Calculated properties

Crystal; Space group; Case; Theory; Calculated band gap [eV]; experiment
TiZrO4; No. 113; +2% uniaxial strain along [001], other dimensions held; GW (G0W0@r2SCAN); 3.76; unstrained TiZrO4 (alloy, Pbcn): band gap = 3.65 eV (diffuse reflectance at room temperature)
CuCdAs; No. 109; on the lattice of CaCuAs; HSE06; 0.00; -